First-principles data

[r²SCAN] Hf2Pd (space group I4/mmm): calculated density = 13.31 g cm⁻³, E_hull (compound itself excluded from the hull) = -59 meV atom⁻¹, E_coh per atom = 6.12 eV per atom, density of states at the Fermi energy = 0.57 per eV per atom
[r2SCAN+rVV10] CsLuCdTe3 (space group Cmcm): cell volume per atom = 36.1 A^3/atom; vs experiment: volume = 36.40 Å³/atom (293 K, diffraction)
[r2SCAN+rVV10] SrPbTeO6 (space group P312): enthalpy of formation = -1.70 eV per atom
[r²SCAN] BaSc4Au3Sb(001) slab (space group P4/nmm): E_surf = 0.25 J/m²
[r²SCAN] ZrV2Ru5Ge2 (space group R-3m): enthalpy of formation = -0.47 eV per atom
[r²SCAN] CaSO4 (space group I41/a): cell volume per atom = 11.4 A^3/atom; vs experiment: CaSO4 (Cmcm): volume = 12.71 Å³/atom (diffraction)
[PBEsol] Si: silicon with 1 Sb added and 3 Si removed, in charge state +1, structure 06dae6: E_rel (start = 0) = 0.79 eV
[GGA-PBE] ordered Cs0.5Li1.5Pt3(0001) slab (space group P-31m), another termination: E_surf = 0.51 J/m²